Calculated properties

- MnZnGe in P4/nmm: PBEsol (remark: not the ground state) density of states within about 0.2 eV of the Fermi level 0.576 states/eV per atom, spin polarisation near the Fermi level -15.42 %, largest spin moment on one atom 1.988 μB
- MgC2 in P42/mnm: LDA lowest optical phonon at the zone centre (negative if imaginary) -110.5 cm⁻¹
- MgSn2HgSe4 in P2/m: PET-OMAD-S (machine-learned potential) bulk modulus 58 GPa
- ordered Ge0.7Si0.3 in R3m: optB86b-vdW hole mass (harmonic mean over directions) 0.093 m_e
- Ag2MgGeSe2Te2 in C2: HSE06 computed smallest direct gap 1.004 eV, hole mass (harmonic mean over directions) 0.304 m_e
- ordered AlP0.2Sb0.8 in I-4, (001)-plane biaxial strain: +1.2%: HSE06 computed smallest direct gap 2.267 eV
- Ca3CdO4 in Pmmm: HSE06 density 4.539 g/cm³, mean distance to the nearest neighbour 2.377 Å, lattice constant a 3.382 Å, lattice constant b 4.775 Å, lattice constant c 6.720 Å, mean distance from the Ca site to its 6 nearest neighbours 2.384 Å
- AgLaCuGa2 in I-4m2: SOGGA11 density of states within about 0.2 eV of the Fermi level 0.615 states/eV per atom
- MgSc2CAs in P4/mmm: SevenNet-0 (machine-learned potential) formation energy -0.71 eV/atom
- HfSnSe2Te2 in P-3m1, -1.2% uniaxial strain parallel to [0001]: LDA density of states within about 0.2 eV of the Fermi level 0.181 states/eV per atom
- CaAuO2 in C2/m: PBEsol transverse speed of sound in a polycrystal 2.217 km/s, elastic Debye temperature 308.3 K
- Al4N2PSb in Pm: r2SCAN density of states within about 0.2 eV of the Fermi level 0.104 states/eV per atom
- Zr4GaO2S in P-6m2, using the Zr4GaN2S cell parameters: revTPSS density of states within about 0.2 eV of the Fermi level 0.850 states/eV per atom
- chalcopyrite CuGaTe2: r2SCAN elastic constant C44 37.53 GPa, Poisson's ratio (Hill average) 0.283, longitudinal speed of sound in a polycrystal 3.958 km/s, transverse speed of sound in a polycrystal 2.179 km/s, elastic Debye temperature 240.0 K; vs measured: longitudinal speed of sound = 3.985 km/s (polycrystal, ultrasonic pulse-echo), transverse speed of sound = 2.12 km/s (by ultrasonic pulses), Debye temperature = 229 K (from elastic constants, from speeds of sound)
- ScZnAlO4 in R3m, -1.2% uniaxial strain along [0001]: DD-RSH-CAM computed smallest direct gap 6.715 eV
- Ta3MoZn2C2 in P3m1: r2SCAN+SOC density of states within about 0.2 eV of the Fermi level 0.292 states/eV per atom
- RbCa2Cl5 in Immm, +2.4% [010]/[100] shear strain: PET-OMAD-S (machine-learned potential) energy relative to the unstrained cell 0.374 meV/atom, shear stress 0.189 GPa
- InAlB2N4 in Pm: r2SCAN computed band gap 2.62 eV
- Ca2AgCd in P4/mmm: r2SCAN+SOC (remark: doubtful) mean Fermi velocity 5.603 10⁵ m/s
- Pb3Si5Ge8 in R3m: r2SCAN density 5.599 g/cm³, mean distance to the nearest neighbour 2.456 Å, lattice constant a 4.108 Å, lattice constant c 81.78 Å, mean distance from the Pb site to its 4 nearest neighbours 2.657 Å
- ScMo5 in C2/m: r2SCAN lattice constant a 10.16 Å, lattice constant b 3.178 Å, lattice constant c 6.365 Å, density 8.943 g/cm³, mean distance to the nearest neighbour 2.709 Å, β of the conventional cell 108.5 °
- YAgAs in P63/mmc: HSE06 density of states within about 0.2 eV of the Fermi level 0.451 states/eV per atom, shear modulus (Hill average) 30.81 GPa, Young's modulus (Hill average) 82.35 GPa, Poisson's ratio (Hill average) 0.336, longitudinal speed of sound in a polycrystal 4.168 km/s, transverse speed of sound in a polycrystal 2.070 km/s
- FrRbKNaOBr2 in Imm2: LDA highest zone-centre vibration of the computed cell 347.7 cm⁻¹, energy of mixing from FrRbK2OBr2 and FrRbNa2OBr2 in the I4mm structure -4.262 meV/atom
- Hg3AsClI2 in Pm: PBEsol+SOC formation energy -0.37 eV/atom